Simulation summary

YMoN3 [Ama2] (+0.75% biaxial strain in the (010) plane) was studied in r²SCAN, where its a equals 3.769 Å, its lattice constant b equals 14.35 Å, its cell parameter along the c axis equals 5.446 Å, its D_calc equals 5.117 g/cm³, its average nearest-neighbor distance ⟨d_NN⟩ equals 1.946 Å and its minimum first-shell distance around N equals 1.778 Å. Within r²SCAN, CsRbLiInH6 [P3m1] (+0.8% biaxial strain in the (0001) plane) is found to have an a of 6.256 Å, a cell parameter along the c axis of 5.132 Å, a D_calc of 3.304 g/cm³, an average nearest-neighbor distance ⟨d_NN⟩ of 2.204 Å, a minimum first-shell distance around Li of 2.052 Å and a largest Li–ligand distance in the first coordination shell of 2.056 Å. Within r²SCAN, BaCuO2 [Cmmm] is found to have an a of 5.608 Å, a lattice constant b of 5.611 Å, a cell parameter along the c axis of 3.831 Å, a D_calc of 6.416 g/cm³, an average nearest-neighbor distance ⟨d_NN⟩ of 2.177 Å and an average distance d_avg from Ba to the 8 nearest atoms of 2.757 Å. Within r2SCAN+rVV10, 2H-WTe2 [P6_3/mmc] (+1% uniaxial strain along [0001]) is found to have an a of 3.543 Å, a cell parameter along the c axis of 14.38 Å, a D_calc of 9.324 g/cm³, an average nearest-neighbor distance ⟨d_NN⟩ of 2.727 Å, a minimum first-shell distance around Te of 2.727 Å and a largest Te–ligand distance in the first coordination shell of 2.727 Å. Experiment gives unstrained WTe2 (Pmn21) a density of 9.4 g/cm³. Within r²SCAN, monoclinic CaGe2O5 (-3% uniaxial strain along [010]) is found to have an a of 6.623 Å, a lattice constant b of 8.524 Å, a cell parameter along the c axis of 6.953 Å, a D_calc of 4.891 g/cm³, an average nearest-neighbor distance ⟨d_NN⟩ of 1.829 Å and a minimum first-shell distance around Ge of 1.745 Å. Measurements on unstrained CaGe2O5 (phase not stated) find a density of 4.86 g/cm³. MnFeS2 [P-4m2] was studied in rVV10 (remark: doubtful), where its a equals 3.758 Å, its cell parameter along the c axis equals 5.095 Å, its D_calc equals 4.036 g/cm³ and its average nearest-neighbor distance ⟨d_NN⟩ equals 2.277 Å. Within PBEsol, NiCu2Si [I-4m2] is found to have an a of 3.582 Å, a cell parameter along the c axis of 6.900 Å, a D_calc of 8.025 g/cm³ and an average nearest-neighbor distance ⟨d_NN⟩ of 2.486 Å. Within r²SCAN, KBaLaWO6 [F-43m] is found to have an a of 8.596 Å, a D_calc of 6.224 g/cm³ and an average nearest-neighbor distance ⟨d_NN⟩ of 2.198 Å. Within r²SCAN, MoPt3 [Pmmn] (+1.6% biaxial strain in the (100) plane) is found to have an a of 4.509 Å, a lattice constant b of 5.569 Å, a cell parameter along the c axis of 4.933 Å, a D_calc of 18.27 g/cm³, an average nearest-neighbor distance ⟨d_NN⟩ of 2.736 Å and a minimum first-shell distance around Pt of 2.715 Å. SrLaAu2Sn2 [C2/m] was studied in PBEsol, where its a equals 8.238 Å, its lattice constant b equals 4.769 Å, its cell parameter along the c axis equals 7.965 Å, its D_calc equals 9.106 g/cm³, its average nearest-neighbor distance ⟨d_NN⟩ equals 2.957 Å and its average distance d_avg from Sr to the 14 nearest atoms equals 3.555 Å. In3GaN2As2 [Cm] (+1% biaxial strain in the (010) plane) was studied in r²SCAN, where its a equals 12.51 Å, its lattice constant b equals 3.823 Å, its cell parameter along the c axis equals 6.811 Å, its D_calc equals 6.116 g/cm³, its average nearest-neighbor distance ⟨d_NN⟩ equals 2.210 Å and its minimum first-shell distance around N equals 2.002 Å. Within r²SCAN, PbSi3C6 [Cm] (at 10 GPa) is found to have an a of 17.22 Å, a lattice constant b of 2.822 Å, a cell parameter along the c axis of 4.357 Å, a D_calc of 5.894 g/cm³, an average nearest-neighbor distance ⟨d_NN⟩ of 1.734 Å and an average nearest-neighbor distance at the 4-coordinate Pb site of 2.517 Å. TiMoS4 [Pm] was studied in r2SCAN+D3(BJ), where its a equals 5.683 Å, its lattice constant b equals 3.221 Å, its cell parameter along the c axis equals 6.252 Å, its D_calc equals 4.133 g/cm³, its average nearest-neighbor distance ⟨d_NN⟩ equals 2.400 Å and its average distance d_avg from Ti to the 6 nearest atoms equals 2.424 Å. TaPO5 [P4/nmm] (at 5 GPa) was studied in r²SCAN, where its a equals 6.402 Å, its cell parameter along the c axis equals 3.937 Å, its D_calc equals 6.008 g/cm³, its average nearest-neighbor distance ⟨d_NN⟩ equals 1.606 Å, its minimum first-shell distance around O equals 1.522 Å and its largest O–ligand distance in the first coordination shell equals 1.818 Å. Within r²SCAN, LaZrBi [P4/nmm] is found to have an a of 4.501 Å, a cell parameter along the c axis of 8.758 Å, a D_calc of 8.221 g/cm³, an average nearest-neighbor distance ⟨d_NN⟩ of 3.190 Å and an average distance d_avg from Bi to the 9 nearest atoms of 3.251 Å. BaNiO3 [P63mc] was studied in PBEsol, where its a equals 5.587 Å, its cell parameter along the c axis equals 4.792 Å, its D_calc equals 6.256 g/cm³, its average nearest-neighbor distance ⟨d_NN⟩ equals 2.054 Å, its minimum first-shell distance around O equals 1.866 Å and its largest O–ligand distance in the first coordination shell equals 1.869 Å. When it is measured, a = 5.631, c = 4.808 Å (diffraction).